Computed values

Compound & Space group & Case & Theory & Remark & Result & measured \\
\hline
BiTa3O9 & P21/m & - & HSE06 hybrid DFT & - & total magnetic moment per atom 0.00 μB per atom & - \\
hexagonal Co3 Ga1 Zr2 & P6$_{3}$/mmc, no. 194 & dilute La solute & r2SCAN meta-GGA & - & enthalpy of dissolution per La atom 0.92 eV; La solution enthalpy at saturation 1.40 eV; ΔV$_{rel}$(La) 8.5 Å3 & - \\
monoclinic O9 Sc2 Zr3 & C2/m, no. 12 & - & r2SCAN+rVV10 & - & calculated band-gap energy 2.43 eV & - \\
orthorhombic Ga3 Mn2 & Cmmm, no. 65 & - & r2SCAN meta-GGA & - & calculated band-gap energy 0.00 eV & - \\
orthorhombic Cd1 Ga1 S1 Sb1 & Pca2$_{1}$, no. 29 & - & G0W0 with spin-orbit coupling & - & calculated band-gap energy 1.34 eV & - \\
monoclinic Si1 Ti8 & C2/m, no. 12 & - & r2SCAN meta-GGA & the magnetic order is undecided & maximum atomic magnetic moment μ$_{max}$ 0.43 μ_B; magnetization 0.00 T; unsigned degree of spin polarisation at E$_{F}$ 0.00 % & - \\
Nd3FeO6 & Cmc21 & - & r2SCAN+U & 4f moments left out & maximum atomic magnetic moment μ$_{max}$ 3.74 μ_B; magnetization 0.39 T; energy of the lowest non-ferromagnetic order relative to the ferromagnetic state 1 meV per magnetic atom & - \\
A-type dysprosia & - & start: r²SCAN & G₀W₀@r2SCAN & 4f levels left out & minimum direct G0W0 band gap (r2SCAN starting point) 6.47 eV; direct QP gap minus fundamental QP gap (G_0W_0 from r2SCAN) 0.09 eV & Dy2O3 (Ia-3): band gap 4.8 eV \\
Cu16Zn8Ge7SiS32 & P-42m & (110) surface & r2SCAN meta-GGA & may be polar & surface energy per unit area 0.58 J/m2 & - \\
Hf5O2 & C2/c & (112) surface & r2SCAN+rVV10 & - & electron work function 3.89 eV & - \\
SrLu7W8O32 & P1 & - & r2SCAN+U & - & modulus of rigidity 71 GPa; Young's modulus (Y) 185 GPa & - \\
Al2Mo3O12 & Pbcn & As on Mo's site & r2SCAN, against HSE06's band edges & - & acceptor transition level relative to the valence band maximum 2.12 eV; deepest defect level measured from the nearest band edge 2.12 eV & - \\
hexagonal Al3 C8 Nb12 & P6$_{3}$/mcm, no. 193 & - & r2SCAN meta-GGA & - & bulk modulus K 212 GPa & - \\
trigonal S2 Si3 Te1 & P3m1, no. 156 & - & vdW-DF3-opt2 & - & formation enthalpy 0.04 eV/atom & - \\
FeIrO4 & I41md & - & r2SCAN meta-GGA & - & maximum atomic magnetic moment μ$_{max}$ 3.63 μ_B; magnetization 0.00 T; energy of the lowest non-ferromagnetic order relative to the ferromagnetic state -11 meV per magnetic atom & - \\
rhombohedral thallium bismuth sulfide (TlBiS$_{2}$) & R$\bar{3}$m, no. 166 & - & r2SCAN meta-GGA & - & bulk modulus K 46 GPa & bulk modulus 37.6 GPa \\